With HSE06, we obtain for SiBrCl [Cc] a calculated bandgap of 2.7 eV.

Calculations on FeP3O11 [C2/c, No. 15] with HSE06 yield a calculated bandgap of 4.0 eV.

With HSE06, we obtain for C9H13N5S2 [P-1] a calculated bandgap of 3.9 eV.

Calculations on Rb2Cu2TiS4 [P4_2/mcm, No. 132] with HSE06 yield a calculated bandgap of 2.6 eV. In the lab, it shows a band gap of 2.19 eV (optical absorption).

Calculations on SrAg5Sn2 [Immm] with r2SCAN yield a calculated bandgap of 0.0 eV.

With GW (G₀W₀@r²SCAN), we obtain for double perovskite NiMnSc2O6 a calculated bandgap of 2.8 eV.

With HSE06, we obtain for Sr4ScTi3O12 [Im-3m, No. 229] a calculated bandgap of 0.0 eV.

Calculations on HfHSeBr [R3m, No. 160] with HSE06 yield a calculated bandgap of 2.7 eV.